Simulation summary

Within PBE, FeCa2SbO6 (space group P2_1/m) (at 4.5 GPa) (remark: not the ground state) is found to have a net magnetization of 0.4 μ_B/atom.

Within PBE, ordered W0.75Mo0.25O3 (space group Pmmm) (-1% uniaxial strain along [100]) is found to have a computed lowest direct bandgap of 0.368 eV.

Within LDA, SnO2 (space group P4_2/nmc) is found to have a softest optical mode frequency at q = 0 (negative if unstable) of -54.61 cm⁻¹.

Within r²SCAN, CaFe2HfO6 (space group R32) (at 6 GPa) is found to have a net magnetization of 0.6 μ_B/atom.

Within HSE06, cubic perovskite SnCsI3 (+2% uniaxial strain along [001], other dimensions held) is found to have a computed lowest direct bandgap of 0.846 eV.

Sr3HfZr2O9 (space group Cmmm) was studied in SevenNet-0 (machine-learned potential) (remark: without LO-TO splitting), where its highest-frequency Γ mode without LO–TO splitting equals 796 cm⁻¹.

Ba2RuPbO6 (space group P4/mmm) was studied in PBEsol, where its ρ equals 7.771 g/cm3, its mean distance to the closest neighbouring atom equals 2.188 Å, its unit cell dimension a equals 4.158 Å, its cell parameter along the c axis equals 8.389 Å and its Pb-site bond length averaged over the 6 nearest neighbours equals 2.146 Å.

Al2CuRh (space group Fm-3m) was studied in MACE-MPA-0 (machine-learned potential), where its E_f equals -0.6 eV/atom.

TaWMo2Si8 (space group Pmmm) (-0.75% biaxial strain in the (100) plane) was studied in r²SCAN, where its density of electronic states g(E) within roughly 0.4 eV on either side of the Fermi level equals 0.201 states/eV per atom, its elastic strain energy equals 2.031 meV per atom and its mean in-plane stress σ∥ (positive = tensile) equals -3.320 GPa.

Pd6Si2Ge (space group P-6) was studied in PW91, where its computed energy band gap equals 0.0 eV.

As measured, Ti2O3 (R-3c) has a volume of 10.53 Å³/atom (diffraction). corundum-type Ti2O3 (space group R-3c) was studied in PBEsol, where its atomic volume equals 10 Å³ per atom.

Within revPBE, L21 MnNi2Si is found to have an E_f of -0.4 eV/atom.

Measurements on AuHf2 (I4/mmm) find a volume of 20.19 Å³/atom (diffraction). AuHf2 (space group I4/mmm) was studied in AM05, where its atomic volume equals 20 Å³ per atom.

Within PBE, TiEuO3 (space group Pm-3m) (remark: doubtful) is found to have a density of electronic states g(E) within roughly 0.2 eV on either side of the Fermi level of 0.777 states/eV per atom and a spin polarisation of the electronic states near the Fermi level of 73.69 %.

Sn2ZrBa3O9 (space group P-3m1) was studied in PBE, where its single-crystal elastic constant C33 equals 256.3 GPa and its single-crystal elastic constant C44 equals 89.10 GPa.

Within AM05, Nb2Si3C5 (space group R3m) is found to have a density of electronic states g(E) within roughly 0.2 eV on either side of the Fermi level of 0.376 states/eV per atom.

Hf2BiKO6 (space group C2/m) was studied in PBE, where its ρ equals 6.259 g/cm3, its mean distance to the closest neighbouring atom equals 2.102 Å, its unit cell dimension a equals 11.87 Å, its b equals 5.756 Å, its cell parameter along the c axis equals 5.934 Å and its ∠(a, c) of the conventional cell equals 113.4 degrees.

Ba2LaSbO6 (space group R-3) (+1.5% shear strain between [1-100] and [11-20]) was studied in HSE06@PBE (remark: doubtful: the k-points may have missed a band edge, or a crossing of bands), where its computed energy band gap equals 5.9 eV.

Within PET-OMat-S (machine-learned potential), SnGaMnCr3 (space group P4mm) is found to have a bulk modulus B0 of 151 GPa.

Within HSE06+D3(BJ), NbSTe (space group F-43m) is found to have a computed energy band gap of 0.0 eV.

Within r²SCAN, BiMn6O8 (space group Fm-3m) is found to have a net magnetization of 1.8 μ_B/atom.

ordered Sn0.5Ge0.5Se0.875Te0.125 (space group Pm) was studied in rVV10, where its unit cell dimension a equals 9.024 Å, its b equals 4.152 Å, its cell parameter along the c axis equals 11.82 Å, its ρ equals 5.424 g/cm3, its mean distance to the closest neighbouring atom equals 2.718 Å and its ∠(a, c) of the conventional cell equals 91.87 degrees.

Within PBEsol, NbVN2 (space group Pmm2) (-1% uniaxial strain along [100]) is found to have a distance from niobium to the furthest atom in its first coordination sphere of 2.240 Å and a strain averaged over the two transverse directions of 0.217 %.

Within PET-OMat-S (machine-learned potential), Nb3Mo3CN5 (space group P4mm) is found to have an E_f of -0.6 eV/atom.

Within PBEsol, a 2D sheet of ReSeTe is found to have a mean distance to the closest neighbouring atom of 2.541 Å, an out-of-plane distance between the outermost atoms of 3.503 Å, a unit cell dimension a of 3.622 Å, a b of 5.886 Å and a Re-site bond length averaged over the 6 nearest neighbours of 2.587 Å.

Experimentally, GaP (F-43m) has a smallest direct gap of 2.8 eV. zinc-blende GaP (space group F-43m) was studied in GW (G0W0@PBE), where its computed lowest direct bandgap equals 2.334 eV.

Within LDA, Ge3SiO8 (space group C2/m) is found to have an atomic volume of 9 Å³ per atom.

Within CHGNet 0.3.0 (machine-learned potential), TiO2(B) (space group C2/m) (+2.4% uniaxial strain along [001]) is found to have an elastic strain energy of 3.159 meV per atom and a uniaxial stress (+ tensile, − compressive) of 3.347 GPa.

ordered BaTi0.5Zr0.5O3 (space group P4/mmm) was studied in PBE, where its computed lowest direct bandgap equals 2.040 eV.

VGaC2 (space group P6_3mc) was studied in SevenNet-l3i5 (machine-learned potential), where its softest optical mode frequency at q = 0 (negative if unstable) equals 61.52 cm⁻¹.

Within r²SCAN, VFeCa4O8 (space group Cmmm) is found to have a net magnetization of 0.0 μ_B/atom.

Within HSE03, NiAs2O6 (space group P-31m) is found to have a computed energy band gap of 3.8 eV.